Simulation summary

IrNiSi₂ [No. 26] by MACE-MPA-0 (machine-learned potential) (remark: without LO-TO splitting) -> highest optical phonon frequency at Γ 403 1/cm
KCdCl₂Br [No. 123] by DFT (LDA) -> lowest zone-center optical phonon frequency (negative if imaginary) -64.28 1/cm
RhCo₅ [No. 123] by DFT-HSE06 -> net spin moment 1.7 Bohr magnetons per atom
RuCuO3 [Pmmm] by DFT-PBEsol -> mean atomic volume 11 Å³ per atom
YLiO₂ [No. 166] by MACE-MPA-0 (machine-learned potential) -> mean atomic volume 16 Å³ per atom [observed: YLiO2 (P21/c): volume = 12.87 Å³/atom (diffraction)]
Mg₃Cu₂ [No. 164] by DFT-PBEsol -> E_f 0.0 eV atom⁻¹
Fe6CoNi2Si3 [Imm2] by DFT-PBEsol -> net spin moment 1.2 Bohr magnetons per atom
Lu2N [R-3m] by rVV10 -> D(E) averaged from about 0.2 eV below to about 0.2 eV above EF 0.769 states/eV per atom, VRH shear modulus G 45.52 GPa, E_Hill 117.7 GPa, elastic modulus C11 196.2 GPa, elastic modulus C12 58.85 GPa, elastic modulus C13 39.87 GPa
HgCd₄Se₅ [No. 82] by DFT-PBEsol -> bulk modulus 52 GPa
copper(III) fluoride [No. 12] by LDA+U -> largest atomic spin magnetic moment 1.080 μ_B
Zr₆IrPd [No. 139] by PET-OMat-S (machine-learned potential) -> E_f -0.4 eV atom⁻¹
Hf₂Co [No. 140] by DFT (LDA) (remark: without LO-TO splitting) -> highest optical phonon frequency at Γ 226 1/cm
Bi₃SbGe₂O₁₀ [No. 1] by DFT-r2SCAN (remark: doubtful: two programs disagree under PBEsol) -> mh* (harmonic average over directions) 3.076 m_0
NdCuSi [No. 194] by DFT-r2SCAN -> mean atomic volume 20 Å³ per atom [observed: volume = 20.01 Å³/atom (diffraction)]
Mg₃Hf₃Cu₃Zn₂In [No. 44] by DFT-PBEsol -> mean atomic volume 17 Å³ per atom
HfNi₃ [No. 221] by SCAN -> E_f -0.5 eV atom⁻¹ [observed: HfNi3 (P63/mmc): formation enthalpy = -0.52 eV per atom]
hcp Ag [P63/mmc] by DFT-r2SCAN -> D(E) averaged from about 0.2 eV below to about 0.2 eV above EF 0.277 states/eV per atom, average Fermi velocity 13.76 10⁵ m/s
TiVSi [No. 129], +2% uniaxial strain along [100] by HSEsol -> mean atomic volume 14 Å³ per atom
In₃GaSe₃S [No. 8] by r²SCAN+D3(BJ) -> mean atomic volume 28 Å³ per atom
PtAlGe [No. 216] by PBEsol+SOC -> D(E) averaged from about 0.2 eV below to about 0.2 eV above EF 0.323 states/eV per atom, average Fermi velocity 8.627 10⁵ m/s
Al₄AsTe₃ [No. 139] by DFT-HSE06 -> computed band-gap energy 0.0 eV
CsHf₂N₃ [No. 164] by vdW-DF-cx -> mean atomic volume 15 Å³ per atom
In₃YSb₂Se₆ [No. 8] by DFT-PBEsol (remark: doubtful) -> static relative permittivity 58
NiAlAs [No. 216], on the lattice of NiAlP by PBEsol+DMFT -> largest local d moment surviving at long times in the paramagnet 0.020 μ_B, instantaneous d-shell moment (maximum over sites) 0.926 μ_B, quasiparticle mass renormalisation 1.068